Calculations on Xe (P63/mmc) (-1.2% biaxial strain in the (0001) plane) with rVV10 yield a calculated energy band gap of 5.73 eV. When unstrained Xe (solid) is measured, the band gap is 9.3 eV (at normal density). With DFT-HSE06, we obtain for TiSiSe (P4/nmm, no. 129) a calculated energy band gap of 0.00 eV. Calculations on Ga4AsBi3 (P-43m, no. 215) with DFT-HSE06 yield a calculated energy band gap of 0.00 eV. With OFR2, we obtain for BaPdRuGe2 (I-4m2, no. 119) a calculated energy band gap of 0.00 eV. With DFT-HSE06, we obtain for TiBi (P213, no. 198) (on the lattice of ZrBi) a calculated energy band gap of 0.00 eV. Calculations on C16H4Cl4N4 (P-1, no. 2) (at 1 GPa) with HSE06+D3 yield a calculated energy band gap of 2.31 eV. Calculations on 1T-molybdenum disulphide (at 2 GPa) with HSEsol yield a calculated energy band gap of 0.00 eV. With HSE06+D3(BJ), we obtain for Hf3TiS4Se4 (P-3m1) (+0.5% biaxial strain in the (0001) plane) a calculated energy band gap of 0.57 eV. With DFT-HSE06, we obtain for Hf6ZrTiO2 (P4/mmm, no. 123) a calculated energy band gap of 0.00 eV. With DFT (LDA), we obtain for Mn3Pt (P-4m2, no. 115) a calculated energy band gap of 0.00 eV. Experimentally, Mn3Pt (cubic L1_2, Pm-3m) has a band gap of 0 eV (metallic, no gap). Calculations on Y2SeO6 (I-42m, no. 121) (-2% biaxial strain in the (110) plane) with rMGGAC yield a calculated energy band gap of 4.60 eV. Calculations on RhCu5 (Cmmm) with BLYP yield a calculated energy band gap of 0.00 eV. With r²SCANh, we obtain for Cd3HgSe4 (Pmm2, no. 25) a calculated energy band gap of 1.05 eV. With PBEsol+SOC, we obtain for CrS (chromium(II) sulfide) (P63/mmc, no. 194) (remark: not the ground state) a calculated energy band gap of 0.00 eV. Calculations on Mg2HgCdTe4 (P3m1, no. 156) (on the lattice of Mg2HgZnTe4) with LDA (VWN) yield a calculated energy band gap of 0.55 eV. Calculations on MgNiGaO4 (Imma, no. 74) (+1% biaxial strain in the (100) plane) with PBEsol+DMFT yield a calculated energy band gap of 0.00 eV. With DFT-r2SCAN, we obtain for Sr2Bi2O2Se3 (C2/m, no. 12) (+1.5% biaxial strain in the (001) plane) a calculated energy band gap of 1.46 eV. With mBEEF, we obtain for Sc9Al3N2 (P-3m1, no. 164) a calculated energy band gap of 0.00 eV. Calculations on BaPt3Cu2 (P6/mmm) (+2.4% uniaxial strain along [0001]) with mBEEF yield a calculated energy band gap of 0.00 eV. With DFT-r2SCAN, we obtain for PuIn3 (P4/mmm, no. 123) (+0.8% biaxial strain in the (001) plane) (remark: not the ground state) a calculated energy band gap of 0.00 eV. Calculations on YBi3Mo4N12 (C2, no. 5) with DFT-HSE06 yield a calculated energy band gap of 1.76 eV. With DFT (LDA), we obtain for Mg6Rh2Pt (P-3m1) (-2% biaxial strain in the (0001) plane) a calculated energy band gap of 0.00 eV. Calculations on CsBiCl6 (R-3m, no. 166) with DFT-HSE06 yield a calculated energy band gap of 1.88 eV. With WC, we obtain for Ir7Sn (Fm-3m) (on the lattice of Pt7Sn) a calculated energy band gap of 0.00 eV. With DFT (LDA), we obtain for Ba3Ge2Si2 (Immm, no. 71) (at 4.5 GPa) a calculated energy band gap of 0.00 eV. Calculations on Pd5Ni2Sb (I4/mmm, no. 139) with DFT-HSE06 yield a calculated energy band gap of 0.00 eV. With vdW-DF-C09, we obtain for Ta2Co3NiSi6 (R3m) (at 12 GPa) a calculated energy band gap of 0.00 eV. Calculations on Zn4HgO5 (C2/m, no. 12) with AM05 yield a calculated energy band gap of 0.00 eV. With r²SCAN+D3(BJ), we obtain for C18H14O2Se2 (P-1) (+3% biaxial strain in the (001) plane) a calculated energy band gap of 0.84 eV. Calculations on TaWNb2Si4Sb4 (I4mm, no. 107) with PBEsol+DMFT yield a calculated energy band gap of 0.00 eV. Calculations on Cu2GeSTe2 (Imm2) (+1.5% shear strain between [100] and [010]) with DFT-HSE06 yield a calculated energy band gap of 0.00 eV. With DFT-HSE06, we obtain for Si3GeC2 (Cmc21, no. 36) a calculated energy band gap of 1.86 eV.